According to DFT-r2SCAN, cesium zinc trifluoride (Pm3̄m) has an average electron effective mass of 0.42 m_0.
According to PBE+D3, In2Ga3AlN6 (P3m1) (+1.6% biaxial strain in the (11-20) plane) has a theoretical band gap of 0.31 eV.
At the MACE-MPA-0 (machine-learned potential) level, InGa₅N₆ (Cm) shows a mean atomic volume of 12.3 Å³ per atom.
At the LDA+U level, BaSrZr₂O₆ (P4/mmm) (remark: doubtful) shows a hole conductivity effective mass (directional harmonic mean) of 1.211 m_0.
At the rev-vdW-DF2 level, MnVNP (Cc) (-1.6% biaxial strain in the (001) plane) (remark: doubtful: the average over energy may be far from the value at the Fermi level itself, and can even change the other way) shows an average DOS within approximately ±0.4 eV of the Fermi level of 0.771 states/eV per atom.
At the MS2 level, MgScTe2I (I-4m2) (remark: doubtful: it includes the strain energy of another functional's geometry) shows a ΔEf of -0.94 eV/atom.
According to PBE+D4, Sb2Se2Te (R-3m) has a mean atomic volume of 28.1 Å³ per atom. In experiments on Sb2Se2Te (R3m), the volume is 28.79 Å³/atom (diffraction).
According to DFT-PBEsol, B₂AlN₃ (Cm) has a density ρ of 3.399 g/cm3, an average distance from each atom to its closest neighbor of 1.610 Å, a cell length a of 10.16 Å, a b-axis length of 2.733 Å, a unit-cell parameter c of 6.629 Å and a cell angle beta (conventional cell) of 105.7 °.
According to LAK, HfVTi₂O₈ (Cmm2) (+1% biaxial strain in the (100) plane) has a maximum local spin moment of 0.978 Bohr magnetons.
At the DFT-PBE level, V₂WMoS₈ (P6̄m2) shows a net spin moment of 0.14 μ_B/atom.
At the PBE+U level, K₅Co₂FeO₆ (I4̄2d) shows a cell length a of 8.526 Å and a unit-cell parameter c of 14.15 Å.
According to DFT-PBEsol, TaMo₂CrN₄ (P3m1) (remark: doubtful) has an average DOS within approximately ±0.2 eV of the Fermi level of 0.397 states/eV per atom.
According to DFT-r2SCAN, ordered W₀.₇₅Mo₀.₂₅O₃ (P4/mmm) (+2.25% shear strain between [100] and [001]) has an average distance from each atom to its closest neighbor of 1.901 Å, a minimum distance from W to its nearest neighbors of 1.902 Å and a longest W–X distance (X = first-shell neighbor) of 1.907 Å.
According to MACE-MPA-0 (machine-learned potential), Cr6GaPb (Pm-3) has a ΔEf of 0.31 eV/atom.
At the DFT-PBEsol level, Zr₂VRu₃Si₃ (Amm2) shows a cell length a of 3.634 Å, a b-axis length of 11.11 Å, a unit-cell parameter c of 6.621 Å, a density ρ of 7.714 g/cm3, an average distance from each atom to its closest neighbor of 2.507 Å and a minimum distance from V to its nearest neighbors of 2.557 Å.
At the PET-OMat-S (machine-learned potential) level, ordered Ga₀.₅Al₀.₅Bi (P3m1) (-1.5% uniaxial strain along [0001]) shows an energy relative to the unstrained structure of 1.490 meV/atom and a uniaxial stress (+ tensile, − compressive) of -0.979 GPa.